Computed values

Crystal	Space group	System	Theory	Remark	Result	measured
Hf$_2$NbRh$_6$Zn$_3$	Immm, #71	-	SOGGA11	-	atomic volume 15.4 Å3/atom	-
Cs$_3$LiBr$_4$	Pm$\bar{3}$m, #221	-	DFT (PBEsol)	doubtful	reciprocal of the direction-averaged inverse hole effective mass 1.357 m₀	-
SrLaAsS	R3m	+3.6% shear strain between [11-20] and [0001]	r2SCAN meta-GGA	without LO-TO splitting	highest-frequency Γ mode without LO–TO splitting 214 cm^-1	-
Sc$_2$HfO$_5$	C2/c, #15	-	HLE16	-	mean clamped-ion dielectric constant 4.378; static refractive index n(0) averaged over directions 2.092	-
α-cristobalite silica	P4$_1$2$_1$2, #92	-	r2SCAN meta-GGA	-	softest optical mode frequency at q = 0 (negative if unstable) 50.87 cm^-1	-
CuZnGe	F$\bar{4}$3m, #216	at the lattice parameters of AuZnGe	DFT (PBEsol)	-	softest optical mode frequency at q = 0 (negative if unstable) 90.17 cm^-1; EPC constant λ 0.783; average distance an electron travels between collisions at 300 K 6.336 nm	-
ScPdCoGa	F$\bar{4}$3m, #216	-	HSE06 hybrid DFT	not the ground state	calculated bandgap energy 0.00 eV	-
aluminum niobate	Pnc2, #30	+2.4% uniaxial deformation along [100]	HSE06 hybrid DFT	-	softest optical mode frequency at q = 0 (negative if unstable) 147.0 cm^-1	-
YbRu$_2$Si$_2$	I4/mmm, #139	-	r2SCAN meta-GGA	-	atomic volume 16.5 Å3/atom	-
Hf2MnAu	P4/mmm	-	HSE12s	without LO-TO splitting	highest-frequency Γ mode without LO–TO splitting 241 cm^-1	-
cubic perovskite barium titanate	-	-	DFT-LDA	-	highest phonon frequency at q = 0 for the cell used in the calculation 771.4 cm^-1	-
TaTiN$_2$	P321, #150	-	DFT (PBEsol)	-	stiffness matrix element C33 622.7 GPa; stiffness matrix element C44 153.5 GPa; Poisson's ratio (Hill) 0.271; polycrystalline longitudinal sound velocity 7.088 km s⁻¹; transverse elastic wave velocity in the polycrystal 3.972 km s⁻¹; Debye temperature from elastic constants 596.5 K	-
Ba$_6$CoNi$_2$Ge$_3$	Cm, #8	-	HSEsol	-	calculated bandgap energy 0.00 eV	-
In2Ga4AlP7	Imm2	+2% uniaxial strain along [100]	DFT (PBEsol)	without LO-TO splitting	highest-frequency Γ mode without LO–TO splitting 435 cm^-1	-
Sc$_6$NiRu$_2$Ir$_3$	C2/m, #12	[010] axis strained by +3%, remaining dimensions unchanged	HSE06 hybrid DFT	-	calculated bandgap energy 0.00 eV	-
IrCu$_2$Al	I4/mmm, #139	-	r2SCAN meta-GGA	-	heat of formation -0.26 eV per atom	-
RbLuTe$_2$	R$\bar{3}$m, #166	-	PET-OMAD-S+D3(BJ) (machine-learned potential)	without LO-TO splitting	highest-frequency Γ mode without LO–TO splitting 140 cm^-1	-
BaSnO3	R-3	-	r2SCAN meta-GGA	without LO-TO splitting	highest-frequency Γ mode without LO–TO splitting 610 cm^-1	BaSnO3 (cubic perovskite, Pm-3m): highest zone-centre phonon 723 cm⁻¹ (single crystal, LO3 mode, flux-grown, far-IR spectroscopy)
Ni$_2$CuAl	Pmmm, #47	-	r2SCAN meta-GGA	-	heat of formation -0.36 eV per atom	Ni2CuAl (alloy, Pm-3m): formation enthalpy -155.6 kJ/mol (high-temperature direct reaction calorimetry)
NbMn	Pm$\bar{3}$m, #221	-	SCAN+rVV10	-	calculated bandgap energy 0.00 eV	-
Na4Ni3Pd3	Cm	-	HISS	doubtful: the cell isn't fully relaxed	magnetic moment 0.31 Bohr magnetons per atom	-
Ba$_4$P$_2$O	Cmce, #64	(001) biaxial strain, ε = +1%	r2SCAN meta-GGA	-	longest center-to-vertex distance in the O coordination polyhedron 2.999 Å; relative change in the (001) interplanar spacing -1.064 %	-
Pb$_5$S$_2$Se$_3$	R3m, #160	-	PET-OMAD-S (machine-learned potential)	-	softest optical mode frequency at q = 0 (negative if unstable) -27.25 cm^-1	-
Mo$_2$PdSi$_3$	Amm2, #38	-	HSE06 hybrid DFT	-	softest optical mode frequency at q = 0 (negative if unstable) 48.73 cm^-1	-